Simulation summary

Formula; Space group; Theory; Remark; Result; experimental value
mullite-type Bi2Fe4O9; -; PBE+D3; D3 may have made this false; "site-resolved spin magnetic moment of Fe 3.52 μB; site-resolved spin magnetic moment of O 0.17 μB"; ordered moment 3.52 μB (single crystal, for Fe, 15 K, single-crystal neutron diffraction)
BaTm2ZnO5; Pnma; BLYP; of the electrons alone, at long wavelengths; "refractive index (RI) 2.09; double refraction 0.0201"; -
chalcopyrite CdGeAs2; I-42d; r²SCAN; -; transverse speed of sound 2.37 km/s; -
hemimorphite (Zn4Si2O7(OH)2·H2O); -; vdW-DF2; -; "elastic constant C33 115 GPa; elastic constant C44 15.4 GPa; elastic constant C66 20.9 GPa"; -
alpha-potassium lutetium double tungstate; -; PBE0; the highest polar mode's; TO phonon frequency at Γ 952 cm⁻¹; -
Mo5Ge3; P63/mcm; revPBE; -; site-resolved spin magnetic moment of Mo 0.00 μB; -
alpha-tetraphosphorus trisulfide; -; optB88-vdW; -; "unit-cell parameter a 10.533 angstrom; unit cell dimension b 9.618 angstrom; lattice parameter c 13.642 angstrom"; a = 10.456, b = 9.548, c = 13.625 Å (diffraction, on the paper's own axes)
β-Ag2Te; P21/c; r²SCAN+D3; -; "unit-cell parameter a 7.955 angstrom; unit cell dimension b 4.438 angstrom; lattice parameter c 9.024 angstrom; lattice parameter β 122.42 °"; a = 8.162, b = 4.467, c = 8.973 Å (monoclinic beta phase, P21/c setting, on the paper's own axes)